At the GGA-PBEsol level, Ba2AuIn3 [#8] ((001) in-plane biaxial strain of +1.5%) shows a cell volume per atom of 30 Å3/atom.
At the GGA-PBEsol level, Ga4BNP4 [#160] shows a cell volume per atom of 17 Å3/atom.
At the GGA-PBEsol level, Ag2AuGaF6 [C2/m] shows a cell volume per atom of 14 Å3/atom.
According to r²SCAN, pyrite-type palladium pernitride [#205] has a cell volume per atom of 11 Å3/atom.
At the HSE06 level, La2RuCuC [#123] shows a cell volume per atom of 22 Å3/atom.
At the r²SCAN level, Mg3AsBr3 [#6] shows a cell volume per atom of 31 Å3/atom.
According to r²SCAN, In3Cr2NiO6 [C2/m] (remark: not the ground state) has a cell volume per atom of 12 Å3/atom.
At the r²SCAN+rVV10 level, CaRuCu2 [R3m] shows a cell volume per atom of 19 Å3/atom.
At the r²SCAN level, BaAg2SiTeS2Se [#8] shows a cell volume per atom of 26 Å3/atom.
At the r²SCAN+SOC level, Cd2GeSiBi4 [#82] (at 3 GPa) shows a cell volume per atom of 32 Å3/atom.
According to LDA, LaIrPt [#74] has a cell volume per atom of 19 Å3/atom.
At the HSE06 level, Cd2BeS2Te [#156] shows a cell volume per atom of 25 Å3/atom.
At the LDA level, BaCaAu2P2 [#164] shows a cell volume per atom of 22 Å3/atom.
At the PET-OMat-S (machine-learned potential) level, LuSc2In2N5 [#44] shows a cell volume per atom of 13 Å3/atom.
According to CHGNet 0.3.0 (machine-learned potential), IrAg7 [#225] ((001) in-plane biaxial strain of -1.5%) has a cell volume per atom of 17 Å3/atom.
According to GGA-PBEsol, TaPtCu [#187] has a cell volume per atom of 15 Å3/atom.
According to r²SCAN, FrPtO2 [#63] has a cell volume per atom of 26 Å3/atom.
According to PET-OMat-S (machine-learned potential), CrFeCoGe [F-43m] has a cell volume per atom of 12 Å3/atom.
According to GGA-PBEsol, In4GaAs5 [#82] has a cell volume per atom of 27 Å3/atom.
At the N12 level, lead dioxide [#12] shows a cell volume per atom of 15 Å3/atom. Experiment gives PbO2 (P42/mnm) a volume of 13.88 Å³/atom (diffraction).
According to HSE06, Ti2CSb [#194] has a cell volume per atom of 15 Å3/atom.
At the r²SCAN level, corundum-type vanadium sesquioxide shows a cell volume per atom of 10 Å3/atom. Measurements on it find a volume of 9.91 Å³/atom (diffraction).
According to r²SCAN+rVV10, Lu2ScInO [P4/mmm] has a cell volume per atom of 19 Å3/atom.
According to LDA, A15 V3Pt [#223] ((001) in-plane biaxial strain of +0.8%) has a cell volume per atom of 13 Å3/atom. In experiments on unstrained V3Pt (Pm-3n), the volume is 13.89 Å³/atom (diffraction).